Simulation summary

Calculations on La<sub>7</sub>Pb<sub>3</sub>O<sub>2</sub> in Cmmm, #65 with r2SCAN+rVV10 yield a bulk modulus of 65 GPa.
Calculations on Mg<sub>7</sub>Ag<sub>2</sub> in C2/m, #12 with r²SCAN yield a bulk modulus of 49 GPa.
Calculations on Ti<sub>3</sub>CN<sub>2</sub> in C2/m, #12 with r²SCAN yield a bulk modulus of 285 GPa.
Calculations on dimolybdenum carbide (Mo<sub>2</sub>C) in Pbcn, #60 with r²SCAN yield a bulk modulus of 308 GPa. In the lab, it shows a bulk modulus of 307 GPa (by high-pressure x-ray diffraction).
Calculations on Ca2BiMnO6 in Cmc21 with r²SCAN yield a bulk modulus of 72 GPa.
With r2SCAN+rVV10, we obtain for TlTaSe<sub>3</sub> in Pnma, #62 a bulk modulus of 36 GPa.
With r2SCAN+U, we obtain for Mn2Sn3O8 in P63mc a bulk modulus of 129 GPa.
Calculations on GdCo<sub>4</sub>B in P6/mmm, #191 with r²SCAN yield a bulk modulus of 160 GPa.
Calculations on LaCu<sub>2</sub>In<sub>2</sub> in C2/m, #12 with r2SCAN+rVV10 yield a bulk modulus of 78 GPa.
With r2SCAN+rVV10, we obtain for Sr<sub>2</sub>SnSe<sub>4</sub> in Ama2, #40 a bulk modulus of 32 GPa.
Calculations on SrPdIn in Pnma, #62 with r²SCAN yield a bulk modulus of 58 GPa.
With r²SCAN, we obtain for YInN<sub>2</sub> in Pmma, #51 a bulk modulus of 138 GPa.
Calculations on Zr<sub>2</sub>PS<sub>2</sub> in R-3m, #166 with r²SCAN yield a bulk modulus of 37 GPa.
With r²SCAN, we obtain for Pd<sub>4</sub>ZnAl<sub>3</sub> in R3, #146 a bulk modulus of 161 GPa.
Calculations on Hf<sub>6</sub>CO<sub>2</sub> in P-31m, #162 with r²SCAN yield a bulk modulus of 179 GPa.
With r²SCAN, we obtain for double perovskite Ca₂FeMoO₆ a bulk modulus of 172 GPa.
Calculations on Sb<sub>4</sub>S<sub>5</sub> in P2<sub>1</sub>, #4 with r2SCAN+rVV10 yield a bulk modulus of 11 GPa.
With r²SCAN, we obtain for MgZnTi2O6 in R3 a bulk modulus of 186 GPa.
Calculations on Hf<sub>2</sub>MoPd in P4/mmm, #123 with r²SCAN yield a bulk modulus of 164 GPa.
Calculations on BaLa<sub>2</sub>Cu<sub>2</sub>O<sub>6</sub> in I4/mmm, #139 with r2SCAN+U yield a bulk modulus of 133 GPa.
With r²SCAN, we obtain for Sc<sub>2</sub>InN in P6<sub>3</sub>/mmc, #194 a bulk modulus of 109 GPa.
Calculations on CaAgZn in C2/m, #12 with r²SCAN yield a bulk modulus of 53 GPa.
Calculations on BaMn(AsO4)2 in C2/m with r2SCAN+U yield a bulk modulus of 66 GPa.
Calculations on CuHgInTe3 in C2221 with r²SCAN yield a bulk modulus of 46 GPa.
With r²SCAN, we obtain for LiCu<sub>2</sub>Se<sub>2</sub> in P-4m2, #115 a bulk modulus of 42 GPa.
With r²SCAN, we obtain for Sc<sub>5</sub>Co<sub>4</sub>Ag in P4/mmm, #123 (no spin) a bulk modulus of 115 GPa.
Calculations on HoNiCu4 in P-6m2 with GGA-PBEsol yield a bulk modulus of 140 GPa.
Calculations on Cs<sub>2</sub>TlMgBr<sub>6</sub> in Fm-3m, #225 with r2SCAN+rVV10 yield a bulk modulus of 26 GPa.
With r²SCAN, we obtain for WBe<sub>2</sub> in Fd-3m, #227 a bulk modulus of 230 GPa.
With r²SCAN, we obtain for cadmium metagermanate ilmenite in R-3, #148 a bulk modulus of 176 GPa.
With r2SCAN+rVV10, we obtain for BaSiN2 in Cmce a bulk modulus of 109 GPa.
Calculations on MgNi<sub>5</sub>Be<sub>4</sub> in P4/mmm, #123 with r²SCAN yield a bulk modulus of 166 GPa.